Simulation summary

Pt10PbSnSi2 in Pmmm was studied in PBEsol, where its theoretical band gap Eg equals 0.00 eV.
GeSi5N8 in No. 6 (uniaxially strained by +1.5% along [010]) was studied in GFN1-xTB (tight binding), where its strain energy Es equals 2.483 meV/atom and its σ (uniaxial, tension positive) equals 4.559 GPa.
CdZnSn2O6 in No. 146 (uniaxially strained by +2.25% along [0001]) was studied in RPBE, where its orientationally averaged effective hole mass (harmonic average) equals 2.525 m0.
Within LDA, cubic BaZrO3 in Pm-3m (+1.6% uniaxial strain along [111]) is found to have a theoretical smallest direct gap of 3.216 eV. In the lab, unstrained BaZrO3 (cubic perovskite, Pm-3m) shows a smallest direct gap of 4.86 eV (UV-visible transmittance).
HgMgS2 in No. 156 (uniaxially strained by -2% along [0001]) was studied in AM05, where its theoretical band gap Eg equals 0.74 eV.
An isolated sheet of hafnium zirconate (uniaxial strain εyy = -1%, y in-plane and ⊥ shortest lattice vector) was studied in PW91, where its IP equals 8.23 eV.
Within r2SCAN, Mn3Ir in No. 194 is found to have an electronic density of states near the Fermi level (within about 0.2 eV) of 1.079 states/eV per atom.
In2AsSb in R3m (+2% uniaxial strain along [1-100]) was studied in PBEsol, where its theoretical band gap Eg equals 0.00 eV. Experimentally, InAs0.50Sb0.50 (alloy, zinc blende, F-43m) has a band gap of 0.11 eV (film, 5 K, magneto-infrared transmission).